First-principles data

We ran PET-MAD-S 1.6 (machine-learned potential) on orthorhombic Al6Ta5 (space group Cmmm) and found that its volume is 16.3 Å³/atom.
We ran HSE06+D3 on monoclinic C8H7SbSe2 (space group P21) and found that its volume is 14.6 Å³/atom.
We ran r²SCAN on rhombohedral C3Mo2NTi2 (space group R-3m) and found that its volume is 10.1 Å³/atom.
We ran HSE06 on L12 Pd3Ti and found that its volume is 14.7 Å³/atom. As measured, it has a volume of 13.94 Å³/atom (diffraction).
When Ba2ScAuS6 (space group Fm-3m) is calculated with BEEF-vdW, the volume is 24.7 Å³/atom.
We ran r²SCAN on rhombohedral Al3In2N3P2 (space group R3m) and found that its volume is 16.0 Å³/atom.
We ran HSE06 on rhombohedral rubidium lead trichloride (space group R-3) and found that its volume is 37.2 Å³/atom.
When monoclinic HfSe6TiV (space group Cm) (+1.5% uniaxial strain along [010]) is calculated with BEEF-vdW, the volume is 24.9 Å³/atom.
We ran r²SCAN on rhombohedral Cu6Ir (space group R-3m) (+1% uniaxial strain along [0001]) and found that its volume is 12.1 Å³/atom.
When hexagonal Al3Co (space group P63/mmc) (+2.25% uniaxial strain along [0001]) is calculated with LDA, the volume is 13.7 Å³/atom.
When ε-iron monosilicide (space group P213) is calculated with r²SCAN, the volume is 10.7 Å³/atom.
When tetragonal BrIO8Rb2 (space group I-4m2) (at 2.5 GPa) is calculated with PBEsol, the volume is 17.5 Å³/atom.